Compound	Space group	Method	Result
monoclinic H2O5Zr2	P21/c	DFT (r2SCAN)	mass density 4.95 g/cm³; energy above the convex hull of competing phases 33 meV per atom; E_coh 6.17 eV atom⁻¹
rhombohedral N5RbZr4	R-3m	DFT (r2SCAN)	mass density 6.31 g/cm³; energy above the convex hull of competing phases 12 meV per atom; E_coh 6.41 eV atom⁻¹; density of states at the Fermi level 0.17 per eV per atom
tetragonal AlCs3In2Te6	I4/mcm	r²SCAN+rVV10	cell volume per atom 38.2 Å³ per atom
rhombohedral CHf3N	R3m	RPA on RPBE's orbitals, for r²SCAN's lowest face	surface energy in the random phase approximation 1.99 J m⁻²
monoclinic CuNbO4	P2/c	DFT (r2SCAN)	mass density 5.62 g/cm³; energy above the convex hull of competing phases 109 meV per atom; E_coh 5.45 eV atom⁻¹
rhombohedral Bi2Li4Te3Th2	R-3m	r²SCAN+D4	rigidity modulus 15 GPa; Young's modulus 38 GPa
rhombohedral BaCu2Ga	R-3m	DFT (PBEsol)	mass density 6.37 g/cm³; density of states at the Fermi level 0.48 per eV per atom
rhombohedral Fe2Ni6O9	R-3	hybrid DFT (HSE06)	theoretical VBM–CBM gap 3.24 eV
monoclinic S4ScSiTl	P21	hybrid DFT (HSE06)	theoretical minimum direct band gap 3.15 eV; theoretical fundamental gap including spin–orbit effects 3.07 eV
orthorhombic AgO32Sr23Zr4(001)	Cmmm	DFT (r2SCAN)	surface energy γ 0.64 J m⁻²
monoclinic O8P2SnSr	C2/c	an estimate of Ce³⁺'s light (r²SCAN+U ΔSCF and a learned potential's force constants, scaled to measurement)	est. Ce(III) 5d-to-4f transition energy in emission 3.97 eV
tetragonal OsTa2	I4/mmm	DFT (r2SCAN)	rigidity modulus 106 GPa; Young's modulus 282 GPa
orthorhombic S5SnTh2	Pnma	DFT (r2SCAN)	net spin moment 0.00 μB/atom
triclinic HfLa8O24Sc7	P-1	DFT (r2SCAN)	cell volume per atom 13.4 Å³ per atom
orthorhombic K2S	Pnma	r²SCAN+rVV10	rigidity modulus 9 GPa; Young's modulus 25 GPa
2H-NbS2(0001)	-	r²SCAN+rVV10	surface energy γ 0.19 J m⁻²